LaFe2P2 (I4/mmm): theory against experiment

Band gap. Measurements give 0 eV (a metal, no gap). Calculations give 0.00 eV with DFT-LDA, 0.00 eV with DFT (PBEsol), 0.00 eV with revPBE, 0.00 eV with DFT (PBE), 0.00 eV with WC, 0.00 eV with r2SCAN+rVV10, 0.00 eV with RPBE, 0.00 eV with PW91 and 0.00 eV with r2SCAN meta-GGA.

Lattice constant c. In the lab it is 11.006 Å (295 K). Calculations give 10.67 Å with DFT (PBEsol) and 10.92 Å with DFT (PBE).

Lattice constant a. Measurements give 3.838 Å (295 K). Calculations give 3.817 Å with DFT (PBE) and 3.785 Å with DFT (PBEsol).